First-principles data

Crystal	Space group	experiment	Functional	K_0 [GPa]
As	Pm-3m, no. 221	As (R-3m): bulk modulus 41.2 GPa (single crystal, single-crystal X-ray diffraction in helium at room temperature)	GGA-PBE	80
Zn4S2SeTe	P3m1, no. 156	-	MACE-MPA-0 (machine-learned potential)	54